First-principles data

We ran GW (G0W0 from PBE) on zinc-blende ZnS (F-43m) (+1.6% uniaxial strain parallel to [001]) and found that its calculated energy gap is 3.1 eV. As measured, unstrained ZnS (zincblende, F-43m) has a band gap of 3.8 eV (direct). We ran HSE06@PBE on SnGeO4 (Cmmm) (+1.5% [010] uniaxial strain, lateral dimensions fixed) and found that its calculated energy gap is 2.2 eV. When a two-dimensional structure of In6Se5S (+2% uniaxial strain along the shortest lattice vector) is calculated with DFT (r2SCAN), the calculated energy gap is 1.8 eV. We ran HSE06@PBE on InGa5N6 (Cm) (lattice fixed to that of InAl5N6) and found that its calculated energy gap is 3.0 eV. We ran DFT-PBEsol on WCr7 (P2/m) and found that its calculated energy gap is 0.0 eV. When LiPb2LaTi4O12 (I4/mmm) is calculated with r²SCAN0, the calculated energy gap is 4.3 eV. We ran WC on LaCu3Sn2 (P6/mmm) and found that its calculated energy gap is 0.0 eV. We ran HSEsol on a two-dimensional structure of chromium diselenide and found that its calculated energy gap is 0.0 eV. When wurtzite aluminium nitride (P63mc) is calculated with GW (G0W0 from LDA), the calculated energy gap is 5.7 eV. In experiments on AlN (P63mc), the band gap is 6.19 eV (7 K). We ran TPSS on Pb2ZrSnO6 (P4/mmm) (P = 16 GPa) and found that its calculated energy gap is 2.5 eV. When InGaP2 (P3m1) is calculated with vdW-DF, the calculated energy gap is 0.3 eV. In the lab, InGaP2 (phase not stated) shows a band gap of 1.83 eV (p-type layer in tandem cell). We ran r²SCANh on Sc3InGa2N6 (P3m1) (-3.6% biaxial strain in the (0001) plane, other dimensions held) and found that its calculated energy gap is 1.9 eV. When WMo3Se8 (P-6m2) (biaxial ε∥ = +0.5%, (0001) plane) is calculated with GFN1-xTB (tight binding) (remark: doubtful: it relaxed to a cell whose proportions differ from the given one's by over 8%), the calculated energy gap is 0.9 eV. When Ti3SnS8 (P-4m2) is calculated with SCAN (remark: doubtful: so small a gap may close between the k-points), the calculated energy gap is 0.0 eV. We ran hybrid DFT (HSE06) on Sn2GeSi (C2/m) (biaxial ε∥ = +3%, (100) plane) and found that its calculated energy gap is 0.0 eV. We ran SCAN on cubic perovskite barium metatitanate (P = 4.5 GPa) and found that its calculated energy gap is 2.2 eV. As measured, BaTiO3 (Pm-3m) at ambient pressure has a band gap of 3.41 eV (thermal gap from high-temperature equilibrium conductivity (above 600 C), conductivity minimum vs PO2). We ran GW (G0W0 from LDA) on KLiH2S2 (P-4m2) (P = 16 GPa) and found that its calculated energy gap is 2.9 eV. We ran DFT-PBEsol on InSc3N4 (Cmmm) and found that its calculated energy gap is 0.7 eV. When Sn5MgO6 (P4mm) is calculated with PBE+D3(BJ), the calculated energy gap is 0.5 eV. We ran DFT (LDA) on AlB2As3 (P-6m2) (at 8 GPa) and found that its calculated energy gap is 0.0 eV. When BaPbZr2O6 (Pmm2) is calculated with HSE06@PBE, the calculated energy gap is 4.9 eV. We ran HSE06@PBE on NaLaMoO5 (P4/nmm) (at 3 GPa) and found that its calculated energy gap is 4.8 eV. We ran DFT-PBEsol on WHfO4 (I-4m2) (P = 5 GPa) and found that its calculated energy gap is 0.0 eV. When Sc3GaO6 (R3) (-1.5% biaxial strain in the (11-20) plane) is calculated with revTPSS, the calculated energy gap is 4.4 eV.